First-principles data

| Formula | Symmetry | Case | Method | Remark | Result | measured |
|---|---|---|---|---|---|---|
| Al5InN6 | P4/mmm | - | r²SCAN | - | energy of formation -1.11 eV per atom | - |
| Sc4SiOCl4 | - | freestanding sheet | PBEsol | - | density of states within about 0.2 eV of the Fermi level 0.304 states/eV per atom | - |
| aluminium trichloride | - | freestanding sheet | GLLB-SC | doubtful | hole mass (harmonic mean over directions) 1.516 m_e | - |
| BP | R3m | - | LDA | - | bulk modulus 70 GPa | BP (diamond-like, F-43m): bulk modulus = 174 GPa |
| InTe | Fm-3m | at 3 GPa | PBE+D3 | - | density of states within about 0.2 eV of the Fermi level 0.440 states/eV per atom | - |
| monoclinic AlGaLi2O4 | C2/m, monoclinic | biaxially strained by -3% in the (010) plane | PBEsol | - | computed smallest direct gap 5.151 eV | - |
| tetragonal Cu2KBN2 | I4/mmm, tetragonal | - | PET-OMat-S (machine-learned potential) | - | lowest optical phonon at the zone centre (negative if imaginary) -104.4 cm⁻¹ | - |
| GaTe | - | sheet | LDA | - | electron affinity 3.90 eV | - |
| monoclinic zinc germanium dinitride | P2_1/c, monoclinic | - | LDA | doubtful: it includes the strain energy of another functional's geometry | energy relative to the Ima2 structure -417.1 meV/atom | - |
| tetragonal PdCo7Fe8 | P4/mmm, tetragonal | - | PBE | - | density of states within about 0.4 eV of the Fermi level 0.753 states/eV per atom; spin polarisation near the Fermi level -61.57 %; largest spin moment on one atom 2.905 μB | - |
| bcc gold | - | - | vdW-DF-cx | - | volume 17.2 Å³ per atom | Au (Fm-3m): volume = 16.96 Å³/atom (diffraction) |
| TaMoCo6 | P-6m2 | -0.75% biaxial strain in the (0001) plane | r²SCAN | - | volume 11.3 Å³ per atom | - |
| PaBr4 | I41/amd | - | r²SCAN | - | net moment 0.20 μB per atom | - |
| tetragonal PbSiGe2 | P-4m2, tetragonal | constrained to the SnSiGe2 lattice | WC | - | computed band gap 0.00 eV | - |
| orthorhombic copper(I) gallium oxide | Cmc2_1, orthorhombic | uniaxial [001] strain of +1.6%, laterally clamped | rev-vdW-DF2 | - | energy relative to the unstrained cell 1.048 meV/atom; uniaxial stress, positive in tension 1.868 GPa | - |
| cubic TiZrSnSrO6 | F-43m, cubic | - | PBE+U | - | computed smallest direct gap 2.768 eV | - |
| monoclinic PtHfS4 | P2/m, monoclinic | - | HSE06 | - | computed band gap 1.32 eV | - |
| 3R-copper indium oxide | - | uniaxial [0001] strain of -3%, laterally clamped | PBE | - | lowest optical phonon at the zone centre (negative if imaginary) 121.7 cm⁻¹ | - |
| Mg2GeSe6S | - | freestanding sheet | PBE | - | mean distance to the nearest neighbour 2.456 Å; height between the outermost atoms 3.678 Å; lattice constant a 6.834 Å; mean distance from the Ge site to its 4 nearest neighbours 2.360 Å | - |
| Co3Ni3Sb2 | P4mm | - | SevenNet-l3i5 (machine-learned potential) | - | volume 12.8 Å³ per atom | - |
| tetragonal AuLi3Br4 | I4/mmm, tetragonal | - | PBE | - | elastic constant C33 37.29 GPa; elastic constant C44 11.47 GPa; Poisson's ratio (Hill average) 0.319; longitudinal speed of sound in a polycrystal 3.081 km/s; transverse speed of sound in a polycrystal 1.590 km/s; elastic Debye temperature 186.7 K | - |
| NiAs-type CuSn | - | under an applied pressure of 9 GPa | PBEsol | - | volume 16.9 Å³ per atom | CuSn (P63/mmc) at ambient pressure: volume = 19.33 Å³/atom (diffraction) |
| rhombohedral Al2ScIn2N5 | R3m, rhombohedral | - | PET-OMat-S (machine-learned potential) | - | lowest optical phonon at the zone centre (negative if imaginary) 59.02 cm⁻¹ | - |
| rhombohedral Sn2ZnMgO6 | R3, rhombohedral | biaxially strained by +2.4% in the (0001) plane | PBE+D3 | - | volume 12.2 Å³ per atom | - |